First-principles data

MACE-MPA-0 (machine-learned potential) gives TaNbWSi6 (space group Fmm2) (remark: without LO-TO splitting) an ω$_{max}$(Γ) of 385 cm⁻¹. HISS predicts that the (100) surface of CaLa2Ni2 (space group Cmmm) (8.3 Å film) has an average DOS within approximately ±0.2 eV of the Fermi level of 0.702 states/eV per atom. GGA-PBEsol gives a hafnium substitutional on titanium in cubic Al$_{16}$Pt$_7$Ti$_6$ (space group Fm-3m) (substitution level 1/6) a substitution energy E$_{sub}$ of -0.30 eV. SOGGA gives Mo substituting for Bi in Pd2BiTe3 (space group P-3m1) (1 in 6) a substitution energy E$_{sub}$ of 3.14 eV. GGA-PBEsol gives CrRhAs (space group P-62m) (remark: not the ground state) an average volume per atom of 14.4 Å3/atom. As measured, it has a volume of 14.58 Å³/atom (diffraction). HSE gives a bismuth substitutional on barium (10-fold site) in tetragonal Ba$_3$SiO$_5$ (tribarium silicate) (space group I4/mcm) (substitution level 1/12) a calculated widest gap in the density of states around E$_F$ of 1.717 eV, a calculated energy separation between the highest filled and lowest empty states of 1.717 eV and a total spin moment m$_s$ of the cell of 1 Bohr magnetons. GGA-PBEsol gives monoclinic GaSr$_2$SiN (space group P2$_1$/m) a formation energy per atom of -0.66 eV atom⁻¹. r²SCAN predicts that Cu6AuSn (space group P-6m2) has an average volume per atom of 13.5 Å3/atom. r²SCAN predicts that the (010) surface of Hf2NiGeSi (space group C2/m) (7.7 Å film) has an E$_{surf}$ of 2.38 J/m². r²SCAN predicts that a (11-20)-oriented surface of trigonal ScY$_3$C$_2$Se$_2$ (space group P3m1) (d$_{slab}$ = 3.7 Å) has an E$_{surf}$ of 1.02 J/m². vdW-DF3-opt1 gives a neutral hydrogen interstitial in hexagonal Zn$_6$Au$_6$Ca (space group P6/mmm) (39-site supercell, all Δμ = 0 relative to the elemental phases) (remark: doubtful: it includes the strain energy of another functional's geometry) a formation energy E$_f$ of 0.54 eV. r2SCAN+D3(BJ)-ATM predicts that neutral antisite copper on the nitrogen sublattice in rhombohedral CuZr$_4$C$_2$N (space group R-3m) (32-atom host supercell) has an average DOS within approximately ±0.4 eV of the Fermi level of 0.404 states/eV per atom. HSE03+SOC gives a (110)-oriented surface of tetragonal Ti$_2$HfC$_2$N (space group I4mm) (d$_{slab}$ = 6.6 Å) (remark: doubtful: it includes the strain energy of another functional's geometry) an E$_{surf}$ of 1.51 J/m². mBEEF predicts that a (001)-oriented surface of tetragonal Sn$_6$Rh$_4$La (space group I-42m) (d$_{slab}$ = 14.4 Å) (remark: doubtful: it includes the strain energy of another functional's geometry) has an E$_{surf}$ of 1.05 J/m². HSE gives an arsenic substitutional on nitrogen (next to 1 Ge, 1 Hf and 2 Si) in monoclinic HfGe$_3$Si$_2$N$_8$ (space group C2/m) (substitution level 1/16) a calculated widest gap in the density of states around E$_F$ of 1.436 eV and a calculated energy separation between the highest filled and lowest empty states of 1.436 eV. PET-MAD-S 1.6 (machine-learned potential) predicts that a (010)-oriented surface of orthorhombic Pt$_2$Ru$_5$ (space group Immm) (d$_{slab}$ = 5.7 Å) has an E$_{surf}$ of 2.88 J/m². PET-OMat-S (machine-learned potential) gives neutral antisite tantalum on the vanadium sublattice (site 3 of 3) in tetragonal TaVC$_2$ (space group P4mm) (48-site supercell, all Δμ = 0 relative to the elemental phases) a formation energy E$_f$ of -0.37 eV. HSE predicts that a (11-20)-oriented surface of hexagonal NiY$_2$As$_2$ (space group P6$_3$/mmc) (d$_{slab}$ = 4.0 Å) has a calculated E$_{gap}$ of 1.25 eV. BLYP predicts that a neutral Hf vacancy in Hf2RuSi2 (space group P4/mbm) (30-atom cell) has an average DOS within approximately ±0.4 eV of the Fermi level of 0.447 states/eV per atom. GW (G₀W₀@HSE06) predicts that rhombohedral Al$_4$Ga$_4$PAs$_7$ (space group R3) has a calculated widest gap in the density of states around E$_F$ of 0.464 eV and a calculated energy separation between the highest filled and lowest empty states of 0.464 eV. MS-PBEl gives monoclinic GaAl$_2$Li$_3$O$_6$ (space group Cm) a calculated E$_{gap}$ of 1.84 eV. PBE0-1/3 predicts that chalcopyrite magnesium silicon arsenide (space group I-42d) has a calculated widest gap in the density of states around E$_F$ of 2.917 eV and a calculated energy separation between the highest filled and lowest empty states of 2.917 eV. When MgSiAs2 (I-42d) is measured, the band gap is 1.83 eV. HSE predicts that neutral antisite titanium on the aluminum sublattice in monoclinic AlTi$_5$Sb$_2$ (space group C2/c) (32-atom host supercell) has an average DOS within approximately ±0.4 eV of the Fermi level of 0.657 states/eV per atom. GGA-PBEsol predicts that orthorhombic Ga$_3$AlInIrNd (space group Fmmm) (remark: not the ground state) has an Al–neighbour distance averaged over the 3 closest atoms of 2.568 Å. GGA-PBEsol gives the (100) surface of Sc3Sb2Te (space group C2/m) (14.5 Å film) an E$_{surf}$ of 0.58 J/m². GGA-PBEsol gives tetragonal Ni$_3$PdPtFe$_5$ (space group P4mm) an average DOS within approximately ±0.2 eV of the Fermi level of 0.694 states/eV per atom, a spin polarisation near the Fermi level of -49.31 %, a polycrystalline shear modulus in the Voigt-Reuss-Hill approximation of 103.1 GPa, a Hill-averaged Young's modulus of 266.6 GPa, a c$_{11}$ of 406.4 GPa and a c$_{12}$ of 73.19 GPa. r²SCAN gives a (101)-oriented surface of tetragonal La$_2$Sb (space group P4/nmm) (d$_{slab}$ = 16.4 Å) an E$_{surf}$ of 0.98 J/m². r²SCAN predicts that triclinic Cd$_2$AgLi$_3$Ge$_2$Se$_6$Te$_2$ (space group P1) has an enthalpy of mixing ΔH$_{mix}$ from the Cm end members Li$_2$CdGeSe$_3$Te and Ag$_2$CdGeSe$_3$Te of -0.501 meV/atom. GGA-PBEsol gives the (110) surface of Zr5RuCo4 (space group P4/mmm) (4.5 Å film) an average DOS within approximately ±0.2 eV of the Fermi level of 0.889 states/eV per atom and a maximum atom-resolved spin moment of 0.000 Bohr magnetons. r2SCAN+rVV10 gives a two-dimensional crystal of monoclinic Pt$_3$Hf$_2$S$_7$Se$_3$ (space group Cm) (1L) an electron affinity χ of 4.80 eV. r²SCAN gives a (010)-oriented surface of monoclinic VSrO$_3$ (space group P2$_1$/m) (d$_{slab}$ = 5.9 Å) a maximum atom-resolved spin moment of 0.826 Bohr magnetons. r²SCAN predicts that a (10-10)-oriented surface of hexagonal Cu$_3$Ti$_2$Si (space group P6$_3$/mmc) (d$_{slab}$ = 8.4 Å) has an E$_{surf}$ of 2.04 J/m².